{"compound": "vacancy-ordered double perovskite potassium hexabromoplatinate(IV)", "space_group": "Fm-3m", "system": "ε_biax = -1.5% in the (001) plane", "experiment": "unstrained K2PtBr6 (Fm-3m): density 4.66 g/cm³", "method": "LDA", "density ρ [g/cm³]": 5.083, "mean nearest-neighbor separation [Å]": 2.679, "min. Br–1NN distance [Å]": 2.449, "first-shell Br bond distance (max.) [Å]": 2.454, "out-of-plane strain ε⊥ for the (001) orientation [%]": 1.703}
{"compound": "Ta4CN3", "space_group": "Cmmm", "method": "GGA-PBEsol", "density ρ [g/cm³]": 15.20, "mean nearest-neighbor separation [Å]": 2.172, "lattice constant a [Å]": 6.226, "unit cell dimension b [Å]": 8.793, "unit-cell edge length c [Å]": 3.105, "average of the 6 shortest interatomic distances from the Ta site [Å]": 2.199}
{"compound": "CoAl2", "space_group": "Cmcm", "method": "GGA-PBEsol", "density ρ [g/cm³]": 4.941, "mean nearest-neighbor separation [Å]": 2.475, "lattice constant a [Å]": 3.338, "unit cell dimension b [Å]": 11.69, "unit-cell edge length c [Å]": 3.890, "average of the 12 shortest interatomic distances from the Co site [Å]": 2.628}
{"compound": "BeLa2Sb2S", "space_group": "P-6m2", "method": "r²SCAN", "density ρ [g/cm³]": 4.465, "mean nearest-neighbor separation [Å]": 2.708, "lattice constant a [Å]": 4.545, "unit-cell edge length c [Å]": 11.69, "average of the 6 shortest interatomic distances from the S site [Å]": 3.239}
{"compound": "WMoB4", "space_group": "P-3m1", "system": "P-3m1 ordering, 0% unlike pairs", "method": "GGA-PBEsol", "density ρ [g/cm³]": 9.879, "mean nearest-neighbor separation [Å]": 1.932, "lattice constant a [Å]": 3.001, "unit-cell edge length c [Å]": 27.84}
{"compound": "WTeO6", "space_group": "Pmmn", "method": "rev-vdW-DF2", "density ρ [g/cm³]": 6.931, "mean nearest-neighbor separation [Å]": 1.867, "lattice constant a [Å]": 3.776, "unit cell dimension b [Å]": 3.798, "unit-cell edge length c [Å]": 13.61, "average of the 5 shortest interatomic distances from the W site [Å]": 1.892}
{"compound": "BiSbO4 (bismuth antimonate)", "space_group": "P21/c", "method": "GGA-PBEsol", "density ρ [g/cm³]": 7.448, "mean nearest-neighbor separation [Å]": 1.987, "lattice constant a [Å]": 5.727, "unit cell dimension b [Å]": 8.576, "unit-cell edge length c [Å]": 7.716, "conventional unit-cell parameter β [°]": 111.7}
{"compound": "Ga5AlP6", "space_group": "Cm", "method": "GGA-PBEsol", "density ρ [g/cm³]": 3.854, "mean nearest-neighbor separation [Å]": 2.353, "lattice constant a [Å]": 14.28, "unit cell dimension b [Å]": 3.840, "unit-cell edge length c [Å]": 9.170, "conventional unit-cell parameter β [°]": 105.9}
{"compound": "vacancy-ordered double perovskite cesium hexachlorostannate", "experiment": "a = 10.35 Å (K2PtCl6 type)", "method": "GGA-PBE", "density ρ [g/cm³]": 3.206, "mean nearest-neighbor separation [Å]": 2.772, "lattice constant a [Å]": 10.73, "Cl-site bond distance averaged over the first neighbor shell [Å]": 2.478}
{"compound": "SnO2 (tin dioxide)", "space_group": "Fd-3m", "experiment": "SnO2 (P42/mnm): density 7 g/cm³ (288 to 298 K)", "method": "GGA-PBEsol", "density ρ [g/cm³]": 2.894, "mean nearest-neighbor separation [Å]": 1.915, "lattice constant a [Å]": 8.844, "average of the 4 shortest interatomic distances from the Sn site [Å]": 1.915}
{"compound": "PtMoSe3Te", "space_group": "P3m1", "method": "PBE+D3(BJ)", "density ρ [g/cm³]": 8.649, "mean nearest-neighbor separation [Å]": 2.578, "lattice constant a [Å]": 3.428, "unit-cell edge length c [Å]": 24.73, "average of the 6 shortest interatomic distances from the Pt site [Å]": 2.591}
{"compound": "ScB5N6", "space_group": "P-62m", "method": "r²SCAN+D3(BJ)", "density ρ [g/cm³]": 2.677, "mean nearest-neighbor separation [Å]": 1.504, "lattice constant a [Å]": 4.613, "unit-cell edge length c [Å]": 6.161, "average of the 3 shortest interatomic distances from the Sc site [Å]": 1.951}
{"compound": "TiTaNbC3", "space_group": "P-3m1", "system": "P-3m1 ordering, 0% unlike pairs", "method": "GGA-PBE", "density ρ [g/cm³]": 9.081, "mean nearest-neighbor separation [Å]": 2.211, "lattice constant a [Å]": 3.138, "unit-cell edge length c [Å]": 15.34}
{"compound": "Ge3C", "space_group": "P3m1", "method": "LDA", "density ρ [g/cm³]": 5.739, "mean nearest-neighbor separation [Å]": 2.126, "lattice constant a [Å]": 3.577, "unit-cell edge length c [Å]": 12.01, "average of the 4 shortest interatomic distances from the C site [Å]": 2.102}
{"compound": "rocksalt hafnium carbide", "space_group": "Fm-3m", "experiment": "density 12.76 g/cm³ (cubic, theoretical (fully dense)), a = 4.64 Å (powder, X-ray diffraction)", "method": "GGA-PBE", "density ρ [g/cm³]": 12.51, "mean nearest-neighbor separation [Å]": 2.330, "lattice constant a [Å]": 4.659, "average of the 6 shortest interatomic distances from the Hf site [Å]": 2.330}
{"compound": "Ti2PbSnO6", "space_group": "Pmm2", "method": "GGA-PBEsol", "density ρ [g/cm³]": 4.455, "mean nearest-neighbor separation [Å]": 1.972, "lattice constant a [Å]": 3.061, "unit cell dimension b [Å]": 9.076, "unit-cell edge length c [Å]": 6.945, "average of the 6 shortest interatomic distances from the Ti site [Å]": 2.092}